Computed values

| formula | symmetry | system | experiment | method | remark | result |
|---|---|---|---|---|---|---|
| CoCu | Pmmn | - | - | PBE | - | net magnetization 0.76 μB/atom |
| TiCr3N4 | Pm-3m | - | - | PBE | doubtful | DOS within ~0.2 eV of E<sub>F</sub> 0.507 states/eV per atom |
| natrite (disodium carbonate) | - | -1.5% biaxial strain in the (001) plane | - | PBEsol | doubtful | hole eff. mass (directional harmonic avg.) 2.717 m_e |
| wurtzite indium monoarsenide | P6<sub>3</sub>mc | - | InAs (wurtzite, P63mc): band gap 0.44 eV (nanostructure, 300 K, polarized photocurrent spectroscopy) | r²SCAN+D3(BJ) | - | calculated bandgap energy 0.23 eV |
| AlB3N4 | Pm | +2% uniaxial strain along [100], other dimensions held | - | rev-vdW-DF2 | - | hole eff. mass (directional harmonic avg.) 0.934 m_e; strain energy 5.315 meV/atom; uniaxial tensile stress (negative in compression) 11.43 GPa |
| LaAgPb<sub>5</sub> | P4/mmm | +0.75% biaxial strain in the (001) plane | - | PBEsol | - | mean atomic volume 28.8 Å^3/atom |
| GeSc<sub>2</sub>Se<sub>2</sub>Te<sub>2</sub> | Imm2 | - | - | r²SCAN | - | mean atomic volume 26.5 Å^3/atom |
| Sr<sub>2</sub>HfZrO<sub>6</sub> | Fm-3m | - | - | revTPSS | doubtful | hole eff. mass (directional harmonic avg.) 1.216 m_e |
| WMoS2Se2 | P3m1 | -4.5% biaxial strain in the (0001) plane | WMoS2Se2 (alloy, P63/mmc): optical gap 1.74 eV (nanostructure, UV-Vis absorbance) | LDA | - | calculated bandgap energy 0.80 eV |
| Mn<sub>2</sub>CoAgSb<sub>2</sub> | R3m | - | - | PET-OMat-S (machine-learned potential) | - | formation energy 0.05 eV/atom |
| Sn<sub>3</sub>SeO<sub>6</sub> | P-1 | +1.6% biaxial strain in the (001) plane | - | LDA | - | electron band mass 0.61 m_e |
| Ga<sub>2</sub>NAs | Cm | +1% biaxial strain in the (001) plane | - | MACE-MPA-0 (machine-learned potential) | - | mean atomic volume 17.4 Å^3/atom |
| Ba2ScRuO6 | R-3m | on the lattice of Ba2LaRuO6 | unstrained Ba2ScRuO6 (Fm-3m): ordered moment 2.04 μB (for Ru, 3 K, neutron powder diffraction) | PBEsol | - | largest local spin magnetic moment μ<sub>spin</sub> 1.872 μ_B |
| rhombohedral Sr₃ZnIrO₆ | No. 167 | - | - | PBE | doubtful: it includes the strain energy of another functional's geometry | formation energy -2.17 eV/atom |
| orthorhombic dicadmium stannate | - | - | a = 5.546, b = 9.888, c = 3.193 Å (diffraction, on the paper's own axes) | PBE | - | density ρ 7.264 g/cc; average distance from each atom to its closest neighbor 2.162 angstrom; a-axis lattice constant 5.661 angstrom; unit cell dimension c 3.248 angstrom; ⟨d<sub>NN</sub>⟩ (Cd site, 6-fold coordination) 2.380 angstrom |
| Sn7Si5 | P3m1 | -1.2% uniaxial strain along [11-20] | - | BLYP | doubtful: the k-mesh, or the interpolation on it, may be too coarse | DOS within ~0.4 eV of E<sub>F</sub> 0.179 states/eV per atom |
| 1T-platinum disulphide | - | -2.4% biaxial strain in the (0001) plane | unstrained PtS2 (P-3m1): volume 18.26 Å³/atom (diffraction) | GFN1-xTB (tight binding) | - | mean atomic volume 15.9 Å^3/atom |
| NiBi<sub>2</sub>Te<sub>4</sub> | - | 2D slab | - | PBEsol | - | DOS within ~0.2 eV of E<sub>F</sub> 0.698 states/eV per atom |
| CdIn<sub>2</sub>GeO<sub>6</sub> | P-6m2 | at 5 GPa | - | PBE | - | DOS within ~0.2 eV of E<sub>F</sub> 0.087 states/eV per atom |
| hexagonal-diamond Ge | P63/mmc | -2.4% biaxial strain in the (0001) plane | unstrained Ge (Fd-3m): volume 22.63 Å³/atom (298 K, diffraction) | PET-MAD-S 1.6 (machine-learned potential) | - | mean atomic volume 22.1 Å^3/atom |
| ZrSn<sub>2</sub>SiO<sub>8</sub> | P3m1 | - | - | PBEsol | - | density ρ 2.605 g/cc; average distance from each atom to its closest neighbor 1.793 angstrom; a-axis lattice constant 5.942 angstrom; unit cell dimension c 10.10 angstrom; ⟨d<sub>NN</sub>⟩ (Zr site, 4-fold coordination) 1.921 angstrom |
| LaBCO (Ba<sub>2</sub>LaCu<sub>3</sub>O<sub>7</sub>) | Pmmm | +2% biaxial strain in the (001) plane | - | PBEsol | - | mean atomic volume 13.9 Å^3/atom |
| Gd<sub>3</sub>RuIr | P6<sub>3</sub>/m | - | - | PBE+U | - | largest local spin magnetic moment μ<sub>spin</sub> 6.980 μ_B |
| SrBiO<sub>2</sub>Br | Cmcm | - | volume 20.88 Å³/atom (diffraction) | r²SCAN+SOC | - | mean atomic volume 21.2 Å^3/atom |
| IrCu<sub>6</sub>Al | R-3m | -1% biaxial strain in the (0001) plane | - | r²SCAN | - | a-axis lattice constant 4.051 angstrom; unit cell dimension c 20.36 angstrom; density ρ 10.33 g/cc; average distance from each atom to its closest neighbor 2.470 angstrom; shortest bond length from Ir to its first coordination sphere 2.514 angstrom; first-shell Ir bond distance (max.) 2.870 angstrom |
| ScYN<sub>2</sub> | P3m1 | - | - | PBE0 | - | calculated smallest direct gap 2.407 eV |
| Sr2HfTiO6 | Amm2 | +3% biaxial strain in the (001) plane, other dimensions held | - | r²SCAN | doubtful | electron band mass 1.78 m_e |
| YAlSe<sub>3</sub> | Pm-3m | at 2.5 GPa | - | r²SCAN | - | calculated bandgap energy 0.00 eV |
| MnHfO<sub>2</sub>Br<sub>2</sub> | Pmm2 | - | - | rev-vdW-DF2 | - | net magnetization 0.00 μB/atom |
| Li2TiWO6 | R3 | -0.75% uniaxial strain along [0001] | - | PET-OMAD-S (machine-learned potential) | - | strain energy 0.346 meV/atom; uniaxial tensile stress (negative in compression) -1.505 GPa |
| WMoS<sub>3</sub>Se | P3m1 | +1% biaxial strain in the (0001) plane | - | rev-vdW-DF2 | - | mean atomic volume 18.8 Å^3/atom |
| Al<sub>2</sub>TaNbO<sub>8</sub> | Cm | +2.4% biaxial strain in the (001) plane | - | PBEsol | - | electron band mass 1.61 m_e |